Calculated properties

hexagonal ZnTe (space group P6₃mc), biaxially strained by +3% in the (0001) plane, cell otherwise fixed by PBEsol => calculated VBM–CBM gap 1.00 eV [experiment: ZnTe (P63mc): band gap 2.3 eV (nanostructure, micro-photoluminescence of single nanowires at room temperature)]
Sn (space group Pm-3m) by PET-OMAD-S (machine-learned potential) => V/N 27.8 Å^3/atom [experiment: Sn (I41/amd): volume 27.05 Å³/atom (diffraction)]
Cu2O (space group Pn-3m) by LDA => single-crystal elastic constant C11 135.2 GPa, single-crystal elastic constant C12 136.8 GPa, single-crystal elastic constant C44 -11.30 GPa [experiment: C11 121 GPa, C12 105 GPa (cuprite, simple cubic, quoted earlier experiment), C44 10.9 GPa (4 K, ultrasonic pulse echo)]
Pb₂In₃ (space group C2/m) by PBE => density 8.647 g/cm³, average nearest-neighbor distance ⟨dNN⟩ 3.388 Å, lattice parameter along the a axis 17.88 Å, lattice constant b 4.736 Å, unit-cell parameter c 3.490 Å, β angle of the conventional unit cell 99.53 deg
Co₃Pt₂Fe₂ (space group I4/mmm), +1.5% equibiaxial strain in (100) by PBE => unit-cell parameter c 25.59 Å, density 12.39 g/cm³, average nearest-neighbor distance ⟨dNN⟩ 2.567 Å, min. Fe–1NN distance 2.632 Å, largest Fe–ligand distance in the first coordination shell 2.704 Å, lattice strain Δd/d0 of the (100) planes -1.017 %
SnGe₃Te₄ (space group Pm), biaxially strained by -3% in the (001) plane, cell otherwise fixed by rev-vdW-DF2 => strain energy Es 13.74 meV atom⁻¹, mean in-plane stress (negative in compression) -2.622 GPa
h-BN (space group P63/mmc), +1.5% biaxial strain in the (0001) plane by r2SCAN+rVV10 => lattice parameter along the a axis 2.539 Å, unit-cell parameter c 6.556 Å, density 2.252 g/cm³, average nearest-neighbor distance ⟨dNN⟩ 1.466 Å, min. N–1NN distance 1.466 Å, largest N–ligand distance in the first coordination shell 1.466 Å [experiment: unstrained BN (hexagonal (B12), P63/mmc): a = 2.51, c = 6.7 Å; unstrained BN (hexagonal, P63/mmc): density 2.28 g/cm³]
TiZrBa₂O₆ (space group P4/mmm), -3% equibiaxial strain in (001) by PET-OMAD-S+D3(BJ) (machine-learned potential) => strain energy Es 30.15 meV atom⁻¹, mean in-plane stress (negative in compression) -12.89 GPa
AlBaBO₃F₂ (space group P6̄2c), [0001] axis strained uniaxially by +0.75% by WC => me* 0.45 m0
GeSc₂SeTe₃ (space group Imm2), +4.5% equibiaxial strain in (100) by PBE => largest Se–ligand distance in the first coordination shell 2.932 Å, lattice strain Δd/d0 of the (100) planes -1.034 %
GaAgPtCd (space group F4̄3m), with the lattice vectors of InPtAgGa by PBEsol => average nearest-neighbor distance ⟨dNN⟩ 2.821 Å, average nearest-neighbor distance at the 8-coordinate Cd site 2.821 Å
FeRuAl₂O₆ (space group C2/m) by PBEsol => mean density of states in a window of roughly ±0.2 eV centred on EF 0.678 states/eV per atom, spin polarisation near the Fermi level -21.99 %, maximum spin magnetic moment on a single atom 2.026 μ_B
Al₂GaSb₃ (space group I4̄m2) by PBEsol => polycrystalline shear wave velocity 2.522 km s⁻¹, θD^el 271.6 K
TiSSe, sheet by HSE06 => calculated VBM–CBM gap 1.27 eV
Ga6AsSb5 (space group Cm), +1.5% shear strain between [001] and [010] by LDA => strain energy Es 0.440 meV atom⁻¹, shear stress τ 0.363 GPa
AlZrC₂ (space group P4/mmm) by PET-OMAD-S (machine-learned potential) => enthalpy of formation -0.02 eV atom⁻¹
LiAuCo2O4 (space group C2/m) by RPBE => V/N 11.0 Å^3/atom
NbScSr₂O₆ (space group Pmm2) by MACE-MPA-0+D3(BJ) (machine-learned potential) => V/N 13.6 Å^3/atom
NbTiSr₂O₆ (space group P4/mmm) by LDA => lattice parameter along the a axis 5.540 Å, unit-cell parameter c 3.932 Å, density 5.669 g/cm³, average nearest-neighbor distance ⟨dNN⟩ 2.116 Å
WMoS2Se2 (space group P3m1), -3% biaxial strain in the (0001) plane by r2SCAN+D3(BJ) => V/N 18.2 Å^3/atom
Al₆Co₅Rh (space group P4/mmm) by r²SCAN => V/N 11.6 Å^3/atom
Al₂RuBiO₆ (space group R3) by r²SCAN => mean density of states in a window of roughly ±0.2 eV centred on EF 0.378 states/eV per atom, spin polarisation near the Fermi level -99.98 %, maximum spin magnetic moment on a single atom 0.580 μ_B
VSe₂, nanosheet, uniaxial strain of +3% parallel to the shortest primitive vector by PBE => mean density of states in a window of roughly ±0.2 eV centred on EF 0.483 states/eV per atom, spin polarisation near the Fermi level 0.64 %, maximum spin magnetic moment on a single atom 0.836 μ_B, strain energy Es 5.034 meV atom⁻¹, 2D uniaxial stress σ (positive in tension) 1.733 N/m
Ta₂O₅ (space group Cmmm) by PBE => V/N 14.1 Å^3/atom [experiment: Ta2O5 (Pmmm): volume 12.73 Å³/atom (diffraction)]